Computed values

We ran HSE on cubic Zr$_{3}$N$_{4}$ (biaxial ε$_{∥}$ = +1%, (001) plane) and found that its atomic volume is 11.1 Å³/atom. Experiment gives unstrained Zr3N4 (I-43d) a volume of 10.94 Å³/atom (diffraction).
We ran WC on ordered Hf$_{0.2}$Ti$_{0.8}$S$_{2}$ in C2/m (remark: doubtful: the gap is so narrow that the bands may be crossed or inverted) and found that its calculated E$_{g}$ is 0.02 eV.
When SrHgO$_{2}$ in P6$_{3}$/mmc (constrained to the CaHgO$_{2}$ lattice) is calculated with r²SCAN (remark: doubtful: two programs disagree under PBEsol), the Δn (n$_{e}$ − n$_{o}$) is 0.238.
We ran GGA-PBEsol on B19 TiAu martensite and found that its lowest optical-branch frequency at the BZ center (negative for an imaginary mode) is 76.60 cm^-1.
We ran GGA-PBEsol on ScGa2 in P6/mmm and found that its ΔH$_{f}$ is -0.61 eV/atom.
We ran HSE06+BSE on YGaO$_{3}$ in R32 and found that its BSE refractive index at 589 nm is 2.123.
When Sr$_{2}$SF$_{2}$ in P$\bar{3}$m1 is calculated with GGA-PBEsol, the ε$_{s}$ is 8.6.
When MnFeInGa in Pmmm is calculated with r²SCAN, the lowest optical-branch frequency at the BZ center (negative for an imaginary mode) is 114.2 cm^-1.